Simulation summary

r2SCAN+rVV10 predicts that cubic strontium hydride [Fm-3m, no. 225] has an average volume per atom of 16.6 Å³ per atom. Experimentally, SrH2 (Pnma) has a volume of 14.93 Å³/atom (293 K, diffraction).
r2SCAN+rVV10 gives rhombohedral BaSrNI [R-3m, no. 166] a net magnetization of 0.00 μB/atom.
r2SCAN, from the optical spectrum gives ZrIn3 [I4/mmm] an intraband plasma frequency of 4.10 eV.
HSE06 hybrid DFT gives trigonal LuSnSbO6 [P312, no. 149] a calculated direct gap E_g^dir of 4.93 eV, a ρ of 7.41 g/cm^3 and a signed distance to the hull of all other phases (positive above) of 19 meV per atom.
r2SCAN+rVV10 gives CsSbSe2 [C2/c] a ρ of 4.32 g/cm^3, a signed distance to the hull of all other phases (positive above) of 36 meV per atom and a cohesive energy (E_coh) of 3.06 eV atom⁻¹. When CsSbSe2 (P21/c) is measured, the density is 4.92 g/cm³ (direct density measurement).
r2SCAN, harmonic predicts that trigonal K2Zn2AlAs3 [P3m1, no. 156] has a lowest Γ-point optical phonon frequency (r2SCAN, negative if imaginary) of 42 cm^-1, an ω_max(Γ) (r2SCAN, no LO-TO splitting) of 353 cm^-1, a lowest cell-doubling phonon frequency (r2SCAN, negative if imaginary) of 25 cm^-1, a frequency of the most unstable phonon mode from r2SCAN (negative, or 0 if all modes are stable) of 0 cm^-1, a maximum phonon frequency (r2SCAN) of 356 cm^-1 and a centre of gravity of the r²SCAN vibrational density of states of 155 cm^-1.
r2SCAN meta-GGA gives monoclinic Y2TiSiO7 [Cm, no. 8] a ρ of 3.98 g/cm^3, a signed distance to the hull of all other phases (positive above) of 32 meV per atom and a cohesive energy (E_coh) of 6.96 eV atom⁻¹.
DFT (PBEsol) gives monoclinic lithium hexafluorogallate [C2/m, no. 12] a high-frequency relative permittivity of 2.12, a frequency of the lowest Γ-point optical mode of -156 cm^-1 and a highest Γ-point phonon frequency including LO–TO splitting of 631 cm^-1.
r2SCAN+rVV10 predicts that tetragonal silver tetraiodozincate [I-4, no. 82] has an average volume per atom of 34.3 Å³ per atom.
r2SCAN with independent particles and G0W0's gap, at 1550 nm gives orthorhombic LiB6C [Amm2, no. 38] (gap: G0W0, wavelength: 1550, thickness: 500) a refractive index n at 1550 nm (below the direct band gap) of 2.58 and a Δn at 1550 nm (for hν < direct E_g) of 0.326.
r2SCAN+rVV10 predicts that cubic La4P3Se [Pm-3m, no. 221] has an average volume per atom of 27.7 Å³ per atom.
r2SCAN+rVV10 predicts that tetragonal mercury tungstate [I4_1/a, no. 88] has a ρ of 9.67 g/cm^3, a signed distance to the hull of all other phases (positive above) of 45 meV per atom and a cohesive energy (E_coh) of 5.12 eV atom⁻¹. Measurements on HgWO4 (monoclinic, C2/c) find a density of 9.212 g/cm³.
r2SCAN+rVV10 predicts that monoclinic niobium diphosphide [C2/m, no. 12] has a net magnetization of 0.00 μB/atom.
r2SCAN+rVV10 gives trigonal NaAg3Sc4S8 [P-3m1, no. 164] (remark: without LO-TO splitting) a highest-frequency Γ mode without LO–TO splitting of 340 cm^-1.
PET-MAD gives cubic La3TlN [Pm-3m, no. 221] (temperature: 1200) a thermal expansion anisotropy (α_max − α_min along the cell axes) from 300 K to 1200 K in MD with a universal potential of 0.0 ppm/K.
strained cells' stresses (r2SCAN) gives SrPb3Ti4O12 [I4mm] (temperature: 300, bands: hse06, carriers: holes, doping: 19) a longitudinal elastic modulus (AMSET input) of 115 GPa.
HSE06 hybrid DFT predicts that β-germanium telluride has a calculated VBM–CBM gap of 0.42 eV. When GeTe (R3m) is measured, the optical gap is 0.8 eV (crystalline, approximate absorption edge, probably Burstein-shifted above the true gap).
r2SCAN meta-GGA predicts that tetragonal YCo2B2 [I4/mmm, no. 139] has a r2SCAN resistivity of a square wire of width 8 nm at 300 K of 21.7 uOhm cm.
vdW-DF-cx gives BaHgOTe [Cmc21] a ρ of 7.15 g/cm^3 and a signed distance to the hull of all other phases (positive above) of 191 meV per atom.
r2SCAN+D4 gives monoclinic Au4P2S6 [C2/m, no. 12] an average volume per atom of 22.6 Å³ per atom.
r2SCAN+rVV10 with independent particles and r2SCAN+rVV10's gap predicts that monoclinic YScCl3 [C2/m, no. 12] (gap: own, wavelength: 1550, thickness: 500) has an ion-clamped dielectric constant within the independent-particle approximation (IPA) of 8.37.
r2SCAN+rVV10 gives La2Ni2I [P63/mmc] an average volume per atom of 25.6 Å³ per atom.
r2SCAN meta-GGA gives trigonal LiCaCu2Sb2 [P-3m1, no. 164] a net magnetization of 0.00 μB/atom.
r2SCAN+rVV10 predicts that orthorhombic Cs2PdI4Br2 [Imm2, no. 44] has a net magnetization of 0.00 μB/atom.
anisotropic Eliashberg theory in r2SCAN predicts that trigonal LiNb2Se4 [P-3m1, no. 164] has an anisotropic Migdal–Eliashberg critical temperature T_c calculated with r²SCAN of 9.1 K.
r2SCAN+rVV10 predicts that rhombohedral potassium calcium iodide [R-3, no. 148] has a calculated VBM–CBM gap of 4.87 eV.
r2SCAN meta-GGA predicts that Sr3In [Fm-3m] has a formation energy per atom of -0.19 eV atom⁻¹.
r2SCAN+rVV10 predicts that monoclinic Rb3PbF7 [Cm, no. 8] has a formation energy per atom of -2.70 eV atom⁻¹.
r2SCAN+rVV10, for the best-conducting or the mean polarisation predicts that tetragonal Sc2RhO2 [I4/mmm, no. 139] has a ħω_p of the lowest plasmon (most conductive polarisation or polarisation average) of 9.56 eV.
r2SCAN meta-GGA predicts that cubic LiMg2Ge [Fm-3m, no. 225] has a solar-weighted absorptance of a planar surface of 34 %, a LSPR quality factor −ε′/ε″ (λ = 250 nm) of 1.93, an optical reflectivity at a wavelength of 250 nm of 73 % and a visible light transmission (VLT) at 10 nm film thickness of 28 %.
r2SCAN meta-GGA predicts that rhombohedral Ti2B2N [R-3m, no. 166] has a formation energy per atom of -1.42 eV atom⁻¹.
r2SCAN meta-GGA predicts that rhombohedral ThHfN2 [R-3m, no. 166] has a spectral width of the transparent region above the lowest plasmon frequency of 0.00 eV, a hyperbolic window width ΔE of 0.00 eV, a chroma C* of 41, a lightness in CIE L*a*b* colour space of 88, an a* (CIE 1976 L*a*b*) of -10 and a b* value of 40.